Simulation summary

## theta-CuGa<sub>2</sub> (P4/mmm), Si<sub>Ga</sub>, dopant: Si, 25%
DFT-LDA results
density of states within about 0.4 eV of the Fermi energy: 0.251 states/eV per atom

## CuTa<sub>2</sub>O<sub>6</sub> (001) surface (P-1), 11.9 Å thick layer
rMS-RPBEl results
remark: not the ground state
net magnetization: 0.11 μB/atom

## BaAg<sub>2</sub>GeS<sub>4</sub> (001) surface (I222), 11.9 Å thick layer
GGA-PBEsol results
calculated electronic band gap: 1.14 eV
expt.: bulk BaAg2GeS4 (I-42m): band gap = 2.02 eV (powder, UV-Vis-NIR diffuse reflectance)

## RuRh3 (I4/mmm), neutral Ru vacancy, 32-atom cell, Rh-rich
r²SCAN results
formation energy: 1.72 eV

## IrCo<sub>2</sub>NiGa<sub>4</sub> (R-3m)
PET-OMat-S (machine-learned potential) results
average volume per atom: 12.8 Å³ per atom

## Nb<sub>2</sub>VO<sub>6</sub> (C2/m)
LDA+U results
maximum site-projected spin moment: 2.647 μ_B

## Ta2WCo12 (I4/m)
MS0 results
remark: doubtful: it includes the strain energy of another functional's geometry
excess enthalpy over a mechanical mixture of I4/m TaCo<sub>4</sub> and I4/m WCo<sub>4</sub>: 3.015 meV atom⁻¹

## zinc-blende MnN
GGA-PBEsol results
a-axis length: 4.206 Å

## Ni<sub>2</sub>PtF<sub>8</sub> (110) surface (C2/m), 10.8 Å thick layer
r2SCAN+rVV10 results
remark: not the ground state
calculated electronic band gap: 1.84 eV

## In<sub>3</sub>Ga<sub>2</sub>N<sub>5</sub> (Imm2), Va<sub>In</sub><sup>0</sup> (site 2 of 2), vs. pure elements, 30 atoms/cell
SevenNet-l3i5 (machine-learned potential) results
formation energy: 5.98 eV

## Sr<sub>2</sub>CaO<sub>3</sub> (Fddd)
BLYP results
calculated largest energy gap near the Fermi level: 3.457 eV
calculated E<sub>LUMO</sub> − E<sub>HOMO</sub>: 3.457 eV

## Ti<sub>3</sub>VAl<sub>2</sub>C<sub>2</sub> (P-3m1)
HISS results
density of states within about 0.4 eV of the Fermi energy: 0.269 states/eV per atom